Task: estimate the PET-MAD-S 1.6 (machine-learned potential) result for TiOs₂Ge in Fm3̄m.
Answer: mean atomic volume 14 A^3/atom

As measured, MgCuSb (F-43m) has a volume of 19.55 Å³/atom (diffraction).
Q: What does r²SCAN give for half-Heusler MgCuSb in F-43m?
A: The mean atomic volume is 20 A^3/atom.